Simulation summary

Within DFT-PBEsol, ZrBr₂ (Fm-3m) is found to have an atomic volume of 23.9 Å³ per atom.

Within GFN1-xTB (tight binding), TaMo₃S₈ (Pmm2) (uniaxially strained by -1.6% along [001]) (remark: doubtful: it relaxed to a cell whose proportions differ from the given one's by over 8%) is found to have an atomic volume of 17.2 Å³ per atom.

Within DFT (r2SCAN), ordered W₀.₃₇₅Mo₀.₆₂₅ (C2) (biaxially strained by -2.4% in the (001) plane) is found to have an atomic volume of 15.4 Å³ per atom.

Ta2WMo2 (Fmmm) (+0.8% uniaxial strain along [001]) was studied in PET-OMAD-S (machine-learned potential), where its atomic volume equals 16.3 Å³ per atom.

Within PET-OMAD-S (machine-learned potential), vacancy-ordered double perovskite Cs₂TeCl₆ (Fm-3m) is found to have an atomic volume of 31.6 Å³ per atom. In experiments on it, the volume is 31.69 Å³/atom (diffraction).

Ba2SbTaO6 (Fm-3m) (at 5 GPa) was studied in DFT (LDA), where its atomic volume equals 14.4 Å³ per atom.

Within AM05, MoRuPt₄Si₆ (Pm) is found to have an atomic volume of 14.4 Å³ per atom.

La₂CoO₄ (Cmmm) was studied in DFT-PBEsol (remark: not the ground state), where its atomic volume equals 12.8 Å³ per atom. In experiments on La2CoO4 (Cmce), the volume is 13.50 Å³/atom (diffraction).

NiAgAl2 (R3m) (-1.5% biaxial strain in the (0001) plane) was studied in MACE-MPA-0 (machine-learned potential), where its atomic volume equals 14.8 Å³ per atom.

Within PET-OMat-S+D3(BJ) (machine-learned potential), AlGa3B4N4P4 (P-6m2) (+1% biaxial strain in the (0001) plane) is found to have an atomic volume of 14.8 Å³ per atom.

Within DFT-PBE, ordered Sc₀.₈Al₀.₂N (R-3m) is found to have an atomic volume of 10.9 Å³ per atom.

Within DFT-PBEsol, rhombohedral Sb is found to have an atomic volume of 29.8 Å³ per atom. Experiment gives it a volume of 29.96 Å³/atom (4 K, diffraction).